Simulation summary

compound; symmetry; case; method; remark; result; experiment
Sn₄Ge₂S₃Te₃; Pm, #6; neutral hydrogen at an interstitial site, 24-atom cell; r2SCAN+SOC; -; "calculated widest gap near the Fermi level 0.274 eV; calculated gap between filled and empty levels 0.000 eV"; -
Cd₃Zn₅S₅Se₃; Cm, #8; -; DFT-HSE06; -; "calculated widest gap near the Fermi level 2.278 eV; calculated gap between filled and empty levels 2.278 eV"; -
ZrTi₂N₂O₃; C2/m, #12; phosphorus atom occupying a nitrogen lattice site (next to 4 Ti), 1 in 12; DFT-HSE06; -; "calculated widest gap near the Fermi level 2.395 eV; calculated gap between filled and empty levels 2.395 eV"; -
ThTa₂O₇; P1̄, #2; neutral vacancy on the oxygen sublattice (site 7 of 7), 40-atom cell; DFT-r2SCAN; -; "calculated widest gap near the Fermi level 2.166 eV; calculated gap between filled and empty levels 1.325 eV"; -
AgZn2AlO4; I-42m; N substituting for O, 1 in 20; DFT-HSE06; -; "calculated widest gap near the Fermi level 1.755 eV; calculated gap between filled and empty levels 1.755 eV; net spin moment of the cell 1 μB; largest spin moment on one atom 0.444 μB"; -
In₃Ga₄P₄As₃; R3m, #160; tin atom occupying a phosphorus lattice site (next to 4 In), 1 in 12; DFT-HSE06; -; "calculated widest gap near the Fermi level 0.304 eV; calculated gap between filled and empty levels 0.000 eV"; -
KTaO₃; C2/c, #15; neutral vacancy on the tantalum sublattice (4-fold site), 40-atom cell; r2SCANh; -; "calculated widest gap near the Fermi level 2.726 eV; calculated gap between filled and empty levels 0.104 eV; net spin moment of the cell 1 μB; largest spin moment on one atom 0.660 μB"; undoped KTaO3 (Pm-3m): band gap 3.5 eV (powder, diffuse reflectance)
Sr₃Al₂O₆; I4/mmm, #139; phosphorus atom occupying an oxygen lattice site (next to 2 Al), 1 in 24; HSEsol; -; "calculated widest gap near the Fermi level 1.867 eV; calculated gap between filled and empty levels 1.867 eV; net spin moment of the cell 1 μB; largest spin moment on one atom 0.438 μB"; undoped Sr3Al2O6 (Pa-3): band gap 6.3 eV
KNaLaNbO₅; P4/nmm, #129; tantalum atom occupying a niobium lattice site, 1 in 4; optPBE-vdW; -; "calculated widest gap near the Fermi level 3.695 eV; calculated gap between filled and empty levels 3.695 eV"; -
Sc₃PdAg₃O₈; C2/m, #12; cadmium atom occupying a silver lattice site (site 2 of 2), 1 in 6; LC-ωPBE; doubtful: the cells may differ in a second way, such as a distortion that only some of them made, so their differences needn't come from the stated change; calculated widest gap near the Fermi level 2.218 eV; -
Al₇P₄As₃; R3, #146; sulfur atom occupying a phosphorus lattice site (site 2 of 2), 1 in 12; DFT-HSE06; -; "calculated widest gap near the Fermi level 2.158 eV; calculated gap between filled and empty levels 0.000 eV"; -
Cs₃PdH₅; P4/mbm, #127; -; DFT-HSE06; -; "calculated widest gap near the Fermi level 3.172 eV; calculated gap between filled and empty levels 3.172 eV"; -
BaH₂TeO₂F₄; Pmn2₁, #31; antimony atom occupying a tellurium lattice site, 1 in 4; DFT-HSE06; -; "calculated widest gap near the Fermi level 2.871 eV; calculated gap between filled and empty levels 2.030 eV; net spin moment of the cell 1 μB; largest spin moment on one atom 0.198 μB"; undoped BaH2TeO2F4 (Pmn21): optical gap 5.9 eV
Mg₃HgTe₄; P4̄3m, #215; bromine atom occupying a tellurium lattice site, 1 in 16; DFT-PBEsol; -; "calculated widest gap near the Fermi level 1.140 eV; calculated gap between filled and empty levels 0.000 eV"; -
GaAl4N5; Cm; -; GW (G0W0 from r2SCAN); -; "calculated widest gap near the Fermi level 4.572 eV; calculated gap between filled and empty levels 4.572 eV"; -
cuprite Cu₂O; -; gallium atom occupying a copper lattice site, 1 in 16; DFT-r2SCAN; -; "calculated widest gap near the Fermi level 0.687 eV; calculated gap between filled and empty levels 0.687 eV"; undoped Cu2O (cuprite, Pn-3m): band gap 2.17 eV
Na₄GeO₄; P1̄, #2; hydrogen atom occupying an oxygen lattice site (site 2 of 4), 1 in 16; DFT-HSE06; -; "calculated widest gap near the Fermi level 4.401 eV; calculated gap between filled and empty levels 0.000 eV"; -
α-BaZrP2O8; C2/m; S substituting for O (site 2 of 3), 1 in 32; HISS; -; "calculated widest gap near the Fermi level 5.893 eV; calculated gap between filled and empty levels 5.893 eV"; -
ICl; Cmcm, #63; tellurium atom occupying an iodine lattice site, 1 in 16; DD-r2SCANH; -; "calculated widest gap near the Fermi level 2.036 eV; calculated gap between filled and empty levels 2.036 eV; net spin moment of the cell 1 μB; largest spin moment on one atom 0.638 μB"; -
MgZn7O8; R3m; Al substituting for Zn (site 1 of 7), 1 in 21; DFT-HSE06; doubtful; calculated widest gap near the Fermi level 1.435 eV; -
wolframite-type ScNbO4; P2/c; Si substituting for O (next to 2 Nb and 1 Sc), 6.25% Si; HISS; -; "calculated widest gap near the Fermi level 3.163 eV; calculated gap between filled and empty levels 2.055 eV"; undoped ScNbO4 (monoclinic wolframite-type, P2/c): band gap 4.8 eV (powder, UV-vis diffuse reflectance)
AgTl₃Te₂; P2₁/c, #14; -; TASK; -; "calculated widest gap near the Fermi level 1.425 eV; calculated gap between filled and empty levels 1.425 eV"; -
Cs₂ScCl₅; P4/mmm, #123; iodine atom occupying a chlorine lattice site (6-fold site), 1 in 20; rSCAN; -; "calculated widest gap near the Fermi level 3.765 eV; calculated gap between filled and empty levels 3.765 eV"; -
Al4NP3; R3m; As substituting for P (site 3 of 3), 1 in 12; DD-r2SCANH; -; "calculated widest gap near the Fermi level 1.440 eV; calculated gap between filled and empty levels 1.440 eV"; -
V₃GaO₈; Cm, #8; titanium atom occupying a vanadium lattice site (site 1 of 3), 11.1% Ti; DFT-HSE06; doubtful: the cells may differ in a second way, such as a distortion that only some of them made, so their differences needn't come from the stated change; "calculated widest gap near the Fermi level 1.646 eV; calculated gap between filled and empty levels 1.646 eV"; -
Cd₂Zn₆S₅Se₃; P3m1, #156; -; DD-RSH-CAM; -; "calculated widest gap near the Fermi level 2.312 eV; calculated gap between filled and empty levels 2.312 eV"; -
Na₃Ba₃PBi₂; P31m, #157; neutral phosphorus interstitial, 27-atom cell; DFT-HSE06; doubtful; calculated widest gap near the Fermi level 0.351 eV; -
La₂YLu₃O₉; P3m1, #156; neutral lutetium-on-lanthanum antisite defect (site 2 of 2), 60-atom cell; HSE03; -; "calculated widest gap near the Fermi level 4.683 eV; calculated gap between filled and empty levels 4.683 eV"; -
β-NiC₂O₄; -; platinum atom occupying a nickel lattice site, 1 in 4; DFT-HSE06; not the ground state; "calculated widest gap near the Fermi level 2.702 eV; calculated gap between filled and empty levels 2.702 eV; net spin moment of the cell 6 μB; largest spin moment on one atom 1.756 μB"; -
SrBeAsH; P3m1, #156; -; DFT-HSE06; -; "calculated widest gap near the Fermi level 2.172 eV; calculated gap between filled and empty levels 2.172 eV"; -
trirutile-type NiTa₂O₆; -; -; DD-RSH-CAM; -; "calculated widest gap near the Fermi level 5.107 eV; calculated gap between filled and empty levels 5.107 eV; largest spin moment on one atom 1.851 μB"; ordered moment 1.93 μB (for Ni, at 2 K, by neutron diffraction, on a powder)
Cd₂HgSe₃; R3, #146; -; DFT-HSE06; -; "calculated widest gap near the Fermi level 0.897 eV; calculated gap between filled and empty levels 0.897 eV"; -